{"formula": "V4SiC2P", "sg": "P-6m2", "xc": "r²SCAN", "D_calc [g cm⁻³]": 5.351, "nearest-neighbor distance averaged over all atoms [Å]": 2.151, "lattice parameter a [Å]": 3.013, "lattice parameter c [Å]": 11.32, "⟨d_NN⟩ (Si site, 12-fold coordination) [Å]": 2.773}
{"formula": "Pt3In", "sg": "Cmmm", "lab value": "Pt3In (Pm-3m): volume 15.86 Å³/atom (diffraction)", "xc": "r²SCAN", "volume per atom [Å^3/atom]": 16}